Calculated properties

1. K2NiF4 in I4/mmm, neutral F vacancy (2-fold site), 28-atom cell, from the pure elements: r²SCAN (remark: doubtful: it includes the strain energy of another functional's geometry) formation energy 5.63 eV
2. ordered MgS$_{0.75}$Te$_{0.25}$ in Amm2: GGA-PBE transverse speed of sound in a polycrystal 2.581 km/s, elastic Debye temperature 292.7 K
3. niobium arsenide (NbAs) in I4$_{1}$md, (100) facet, 6.9 Å slab: GGA-PBEsol mean distance to the nearest neighbour 2.541 Å, distance between the film's outermost nuclei 5.562 Å, shortest distance between two atoms 2.466 Å
4. wurtzite boron phosphide, neutral boron-site vacancy, 36-atom supercell: HSEsol (remark: doubtful) net spin moment of the cell 0.250 μB, largest spin moment on one atom 0.064 μB
5. Sb$_{4}$SSe$_{3}$I$_{4}$ in Pm, substitutional chlorine on the selenium site (site 2 of 3), substituted fraction x = 1/6: PBE+D3 (remark: doubtful: it includes the strain energy of another functional's geometry) substitution energy 0.30 eV
6. Ta$_{2}$AgAl$_{5}$ in P4/mmm, substitutional copper on the silver site, substituted fraction x = 1/4: revPBE density of states within about 0.4 eV of the Fermi level 0.513 states/eV per atom
7. In$_{2}$PN in P3m1, substitutional zinc on the indium site (next to 3 N and 1 P), substituted fraction x = 1/18: PET-MAD-S 1.6 (machine-learned potential) substitution energy 0.88 eV
8. ordered Al$_{0.5}$Ga$_{1.5}$O$_{3}$ in R3: HSE06@PBE calculated widest gap near the Fermi level 5.107 eV, calculated gap between filled and empty levels 5.107 eV; vs expt.: Al0.5Ga1.5O3 (alloy, monoclinic beta, C2/m): band gap 5.15 eV (film, XPS energy loss onset)
9. SnPtS$_{2}$Se$_{2}$ in P3m1, substitutional arsenic on the selenium site (site 1 of 4), substituted fraction x = 1/12: r2SCAN+D3(BJ) lattice constant a 3.696 Å, lattice constant c 22.59 Å, mean distance from the doped site to its 3 nearest neighbours 2.441 Å, change in volume per atom -1.219 %
10. YBiI$_{6}$ in R3: PBE+D3(BJ) formation energy -1.27 eV per atom
11. tetragonal hafnium dihydride, neutral nitrogen at an interstitial site, 24-atom supercell: r²SCAN density of states within about 0.4 eV of the Fermi level 0.239 states/eV per atom
12. rutile-type ruthenium dioxide (100) surface, 8.9 Å slab: GGA-PBEsol work function 5.65 eV; vs expt.: RuO2 (tetragonal, P42/mnm): work function 5.2 eV
13. Ti2CrN3 in P-3m1, W substituting for Ti, 12.5% W: GGA-PBE density of states within about 0.4 eV of the Fermi level 0.422 states/eV per atom, spin polarisation near the Fermi level 3.44 %, net spin moment of the cell 10.32 μB, largest spin moment on one atom 2.470 μB
14. simple cubic Ge in Pm-3m: GGA-PBE volume 19.9 Å³ per atom; vs expt.: Ge (Fd-3m): volume 22.64 Å³/atom (298 K, diffraction)
15. RhCo (100) surface in Pmmn, 7.8 Å slab: r²SCAN magnetic moment 1.53 μB per atom
16. FeSi-type manganese monosilicide (001) surface, 9.0 Å slab: PW91 work function 4.31 eV
17. PtNiAl$_{2}$ (110) surface in Pmmm, 8.5 Å slab: GGA-PBEsol work function 4.70 eV
18. ordered Ga$_{0.5}$Al$_{0.5}$P$_{0.5}$Sb$_{0.5}$ in R3m, substitutional oxygen on the phosphorus site, substituted fraction x = 1/7: GGA-PBEsol density of states within about 0.4 eV of the Fermi level 0.135 states/eV per atom
19. ε-GaTe in P-6m2, sheet, 2 layers: optB86b-vdW electron affinity 4.05 eV
20. molybdenum trioxide-II in P2$_{1}$/m, atomically thin sheet, 1 monolayer: GGA-PBEsol hole mass (harmonic mean over directions) 1.189 m_e
21. ordered WS$_{0.5}$Se$_{1.5}$ in P$\bar{6}$m2, substitutional tellurium on the selenium site (site 3 of 3), substituted fraction x = 1/18: SevenNet-0+D3(BJ) (machine-learned potential) substitution energy 0.86 eV
22. pentatantalum trisilicide (Ta$_{5}$Si$_{3}$) in Fmmm, neutral silicon-site vacancy (10-fold site), 32-atom supercell: GGA-PBEsol density of states within about 0.4 eV of the Fermi level 0.367 states/eV per atom
23. Fe$_{2}$PtNi$_{9}$ (0001) surface in P$\bar{3}$m1, 18.6 Å slab: PW91 work function 4.94 eV
24. germanium dioxide (GeO$_{2}$), (001)-oriented film, about 7 Å thick, with niobium in place of the outermost germanium: GGA-PBE work function 3.05 eV